1. Ti2ZrHfO8 (Pmm2): GGA-PBEsol unit cell dimension a 3.874 Å, unit-cell parameter b 3.889 Å, c 10.10 Å, mass density 5.386 g/cc, average nearest-neighbor distance ⟨dNN⟩ 1.978 Å, shortest O–neighbor distance in the first coordination shell 1.934 Å
2. SnZrPb2O6 (I4/m), at 8 GPa: PET-MAD-S 1.6 (machine-learned potential) average volume per atom 13.2 Å³/atom
3. Hg2SeTe (R3m): CHGNet 0.3.0 (machine-learned potential) average volume per atom 33.7 Å³/atom
4. MoW2TaC4 (Amm2): PET-OMat-S (machine-learned potential) bulk modulus K 343 GPa
5. double perovskite FeCrBi2O6: PBE+U average volume per atom 12.7 Å³/atom
6. VTiTa2C4 (C2/m), -1.2% uniaxial strain along [010]: GGA-PBEsol unit cell dimension a 10.16 Å, unit-cell parameter b 3.041 Å, c 5.341 Å, mass density 10.40 g/cc, average nearest-neighbor distance ⟨dNN⟩ 2.145 Å, shortest Ta–neighbor distance in the first coordination shell 2.183 Å
7. FeTlSiO4 (P213): PBE+U enthalpy of formation -2.21 eV per atom
8. ZnK4Sb2 (C2221): PET-OMat-S (machine-learned potential) average volume per atom 40.4 Å³/atom
9. Zn3HgS4 (P3m1), +0.75% biaxial strain in the (0001) plane: Stillinger-Weber (force field) strain energy 0.912 meV/atom, direction-averaged in-plane stress σip (positive for tension) 0.936 GPa
10. CsSrF3 (Pm-3m): GGA-PBEsol mass density 4.340 g/cc, average nearest-neighbor distance ⟨dNN⟩ 2.564 Å, unit cell dimension a 4.735 Å, average of the 6 shortest interatomic distances from the Sr site 2.368 Å; vs measured: a = 4.75 Å
11. GaN (P63/mmc): LDA enthalpy of formation -0.40 eV per atom; vs measured: GaN (P63mc): formation enthalpy = -37.7 kcal/mol (standard heat of formation extracted from N2 equilibrium pressure curve, equilibrium N2 pressure)
12. InCu2 (P-3m1), on the lattice of AgCu2: GGA-PBEsol electronic DOS in a window of about ±0.2 eV centered on the Fermi energy 0.295 states/eV per atom